Comparing methods with experiment: volume

C4H10N2 (P21/c)
- calculated, r²SCAN+rVV10: 7.35 Å³/atom
- measured: 8.02 Å³/atom (293 K, diffraction)

Na4(SeO4)2·3H2O (Fdd2)
- calculated, DFT (r2SCAN): 11.09 Å³/atom
- measured: 11.15 Å³/atom (100 K, diffraction)

C3H4AgN3 (Pna21)
- calculated, r²SCAN+rVV10: 9.75 Å³/atom
- measured: 10.56 Å³/atom (293 K, diffraction)

C20H12N2O8 (P-1)
- calculated, r²SCAN+rVV10: 9.76 Å³/atom
- measured: 10.38 Å³/atom (296 K, diffraction)